When Ni3Co (R-3m) ((0001) in-plane biaxial strain of +0.8%) is calculated with HISS, the computed band gap is 0.00 eV.
We ran RS-DDH on SeP2O6F2 (P-3) and found that its computed band gap is 6.44 eV.
We ran DFT (PBEsol) on InAgAuPd (I-4m2) ((100) in-plane biaxial strain of -3.6%) and found that its DOS within ~0.2 eV of E_F is 0.361 states/eV per atom, its ⟨v_F⟩ is 9.636 10⁵ m/s, its E(ε) − E(0) is 17.72 meV atom⁻¹ and its average in-plane normal stress (+ tensile, − compressive) is -5.588 GPa.
We ran MACE-MPA-0 (machine-learned potential) on Sn4SiGe5 (Imm2) ((010) in-plane biaxial strain of -2%) (remark: without LO-TO splitting) and found that its top zone-centre optical mode is 281 1/cm.
When SrBa2H3O3Br3 (R3) (uniaxial [11-20] strain of -1%) is calculated with BEEF-vdW, the computed minimum direct band gap is 4.443 eV.
When TaSrNO2 (Ima2) is calculated with DFT (PBEsol), the computed band gap is 0.96 eV. Experimentally, TaSrNO2 (alloy, I4/mcm) has a band gap of 2.11 eV.
When GaIn2Sb2As (P3m1) is calculated with DFT (PBEsol), the bulk modulus B_0 is 49 GPa.
When Rb2LuGaCl6 (R-3) is calculated with hybrid DFT (HSE06), the highest phonon frequency at q = 0 for the cell used in the calculation is 270.4 1/cm.
We ran DFT (r2SCAN) on TiZrGe2Si2 (C2) and found that its volume per atom is 16.2 Å^3/atom.
When AlIn4Sb3As2 (Imm2) is calculated with DFT (PBEsol), the Debye characteristic temperature from elastic data is 224.7 K.
When Au2Si (Cmc21) is calculated with r²SCAN+rVV10 (remark: doubtful: it includes the strain energy of another functional's geometry), the energy relative to the Fm-3m phase is 16.74 meV atom⁻¹.
When BiScSr2O6 (I4/m) is calculated with HSE06+BSE, the ground-state direct-exciton binding energy is 0.553 eV and the BSE refractive index at 589 nm is 2.165.
When Ag3SbS2Te2 (C2) is calculated with DFT (r2SCAN), the formation energy per atom is -0.11 eV/atom.
When BaCu2GaGe (I-4m2) is calculated with LDA (VWN), the DOS within ~0.2 eV of E_F is 0.563 states/eV per atom.
When Ni2CaSi2N (I4/mmm) is calculated with MS-PBEl, the formation energy per atom is -0.69 eV/atom.
We ran DFT (r2SCAN) on Al3Zn (Cmmm) and found that its electron-phonon coupling strength λ is 0.441 and its electron mean free path (EMFP) at 300 K is 17.61 nm.
We ran DFT (r2SCAN) on GaRh2Pt (Cmmm) and found that its DOS within ~0.2 eV of E_F is 0.736 states/eV per atom and its ⟨v_F⟩ is 4.952 10⁵ m/s.
When ZnCdMg2Se2S2 (C2) is calculated with DFT (LDA) (remark: doubtful: it includes the strain energy of another functional's geometry), the formation energy per atom is -1.02 eV/atom.
When WNb2O8 (Cm) is calculated with MACE-MPA-0 (machine-learned potential), the bulk modulus B_0 is 155 GPa.
When Al4InPAs4 (R3m) (under uniaxial strain of +1.5% in the [0001] direction, other dimensions fixed) is calculated with SevenNet-l3i5 (machine-learned potential), the E(ε) − E(0) is 1.933 meV atom⁻¹ and the uniaxial stress (+ tensile, − compressive) is 1.687 GPa.
When Al6AsN5 (P31m) is calculated with rMS-RPBEl (remark: doubtful: it includes the strain energy of another functional's geometry), the formation energy per atom is -1.01 eV/atom.
When AlGa3In4As8 (P-4m2) is calculated with DFT (PBEsol), the lowest zone-center optical phonon frequency (negative if imaginary) is 34.45 1/cm, the mean phonon thermal conductivity κ_ph at a temperature of 300 K is 14.81 W/(m K), the κ_L perpendicular to c at 300 K is 16.55 W/(m K), the κ_L along the c axis at 300 K is 11.34 W/(m K) and the average lattice thermal conductivity of the isotopically pure crystal at 300 K is 14.86 W/(m K).
We ran MN12-L on Ta2SiGe (Amm2) (remark: doubtful) and found that its ⟨v_F⟩ is 5.092 10⁵ m/s.
When InZn2Hf3 (P4/mmm) (uniaxial [001] strain of +0.5%) is calculated with hybrid DFT (HSE06), the lowest zone-center optical phonon frequency (negative if imaginary) is 61.15 1/cm.